Computed values

| compound | symmetry | case | method | remark | calculated min. direct gap [eV] | measured |
|---|---|---|---|---|---|---|
| tetragonal LuAlO3 (lutetium orthoaluminate) | I4/mcm, #140 | - | PBE0@PBE | - | 6.602 | - |
| orthorhombic B2NP | Cmm2, #35 | - | DFT-LDA | - | 0.811 | - |
| tetragonal K3BaSe2Cl | P4/mmm, #123 | - | SCAN | - | 1.281 | - |
| hexagonal KCdCO3F | P-6m2, #187 | - | revPBE+D3(BJ) | - | 1.923 | optical gap 5.46 eV (powder, UV-vis diffuse reflectance) |
| 2H-WSe2 | P63/mmc | -3% biaxial strain in the (0001) plane | r2SCAN meta-GGA | - | 1.816 | unstrained WSe2 (P63/mmc): smallest direct gap 1.62 eV (spectroscopic ellipsometry) |
| γ-GaSe | R3m | +3% biaxial strain in the (0001) plane | HSE06@PBE | - | 0.700 | unstrained GaSe (R3m): band gap 2.0 eV |
| rhombohedral MgSnP2 | R3m, #160 | - | r2SCAN meta-GGA | doubtful: the gap is so narrow that the bands may be crossed or inverted | 0.045 | - |
| tetragonal Na4SnS4 (sodium orthothiostannate) | P-421c, #114 | +1% [110] uniaxial strain | HSE06@PBE | - | 3.043 | - |
| tetragonal ZrTiO4 (zirconium titanate) | I-4m2, #119 | +2% isotropic strain within the (001) plane | WC | - | 2.364 | unstrained ZrTiO4 (alloy, Pbcn): band gap 3.65 eV (diffuse reflectance at room temperature) |
| orthorhombic Ca2CdGeO5 | Pmm2, #25 | - | DFT-LDA | - | 1.814 | - |
| C | Fd-3m | -2% uniaxial strain along [001] | DFT (PBE) | - | 5.221 | unstrained C (diamond, Fd-3m): smallest direct gap 7.4 eV (single crystal, 300 K, type IIa, optical) |
| tetragonal YTaO4 (yttrium orthotantalate) | P-4m2, #115 | - | HSE06@PBE | - | 4.768 | YTaO4 (C2/c): optical gap 5.0 eV (single crystal, absorption edge from Tauc plots of polarized transmittance) |
| rhombohedral PbHgS2 | R-3m, #166 | at p = 1 GPa | HSE06 hybrid DFT | - | 1.428 | - |
| trigonal InGa5N6 | P31m, #157 | - | RPBE | - | 1.599 | - |
| rhombohedral Ba2LaTaO6 | R-3, #148 | +3% isotropic strain within the (0001) plane | DFT (PBE) | - | 3.501 | - |
| CaBe2As2 | P-3m1 | - | HSE06@PBE | - | 2.262 | - |
| orthorhombic Sn2GeSi5 | Cmm2, #35 | - | DFT-LDA | - | 0.235 | - |
| trigonal SiGe | P3m1, #156 | at p = 4 GPa | GFN1-xTB (tight binding) | - | 0.486 | - |
| Li3PS4 | I-42m | +2% uniaxial strain along [110], other dimensions held | RPBE+D3 | - | 2.889 | - |
| cubic Cs2PdF6 | Fm-3m, #225 | lattice fixed to that of Rb2PdF6 | HSE06@PBE | - | 4.486 | - |
| rhombohedral InAlO3 | R3c, #161 | +0.5% isotropic strain within the (10-10) plane | r2SCAN meta-GGA | - | 2.857 | - |
| GaAl2PAs2 | Imm2 | - | DFT (PBEsol) | - | 1.473 | - |
| tetragonal YSi2TaO8 | I-4m2, #119 | -2% [100] uniaxial strain | HSE06@PBE | - | 5.604 | - |
| monoclinic K2WO4 (potassium orthotungstate) | C2/m, #12 | - | DFT (PBEsol) | - | 4.737 | - |